First-principles data

formula, space group, system, method, remark, result, measured
SrSiO3, Pm-3m, "Sn substituting for Si, 1 in 8", hybrid DFT (HSE06), doubtful: it includes the strain energy of another functional's geometry, substitution energy E_sub 3.26 eV, -
WBa3O6, #12, "point defect As(O) (3-fold site), site fraction 1/24", DFT (r2SCAN), -, total spin moment ms of the cell 1 Bohr magnetons; largest atomic spin magnetic moment 0.509 Bohr magnetons, -
Nb4Ta, #87, -, HSE12s, -, calculated energy band gap 0.00 eV, -
BaTiBi3, P63/mmc, "Sr substituting for Ba, 1 in 6", r²SCAN+rVV10, doubtful: it includes the strain energy of another functional's geometry, substitution energy E_sub 0.60 eV, -
Al2Ga6As7Sb, #25, "point defect Se(As) (site 3 of 4), site fraction 1/14", hybrid DFT (HSE06), -, calculated maximum gap around the Fermi energy 1.130 eV; calculated E_gap (HOMO-LUMO) 0.000 eV, -
Sr2Au3CuGa4, C222, "Hg substituting for Ga (site 1 of 3), 1 in 12", DFT-PBEsol, -, substitution energy E_sub 0.44 eV, -
CoScP, #62, "(010) surface plane, 7.4 Å thick", HISS, -, calculated minimum direct band gap 0.743 eV, -
MnVHfSi2, #12, -, DFT-PBEsol, -, compression modulus 175 GPa, -
Cu3Au, #47, -, PET-OMat-S (machine-learned potential), -, average volume per atom 13.4 Å3/atom, Cu3Au (Pm-3m): volume = 13.08 Å³/atom (diffraction)
Al5GaLa2, #38, -, PET-MAD-S 1.6 (machine-learned potential), -, modulus of rigidity (Hill average) 36.68 GPa; VRH Young's modulus 90.62 GPa; polycrystalline Poisson's ratio ν (Hill average) 0.235; longitudinal sound velocity vl (polycrystalline) 4.857 km/s; transverse wave speed cT in a polycrystalline solid 2.857 km/s; θD from the mean sound velocity 335.0 K, -
LaB2C, #166, "point defect Ta(La) (3-fold site), site fraction 1/6", r²SCAN+D3(BJ)-ATM+SOC, -, electronic DOS in a window of about ±0.4 eV centered on the Fermi energy 0.230 states/eV per atom, -
Cu2Zr2GeSiSb2, #115, "neutral point defect Zr(Ge), 32-atom supercell, elemental reference states", DFT-PBEsol, -, energy of formation 2.00 eV, -
Ca2ZrO4, Pbam, "(010) surface, 19.6 Å film", DFT (r2SCAN), -, calculated energy band gap 3.92 eV, -
RuCs4O4, -, "thin (010)-oriented layer, ~13 Å thick, indexed on the ordered crystal's axes, outermost O replaced by S", HISS, "doubtful: the cells may differ in a second way, such as a distortion that only some of them made, so their differences needn't come from the stated change", largest atomic spin magnetic moment 1.232 Bohr magnetons, -
AlAu, #62, "(100) surface plane, 9.3 Å thick", DFT (LDA), doubtful: it includes the strain energy of another functional's geometry, γ_surf 1.42 J/m2, -
Ga5NPAs3, #8, "(010) surface plane, 5.7 Å thick", DFT-PBEsol, -, CBM depth below vacuum 4.71 eV, -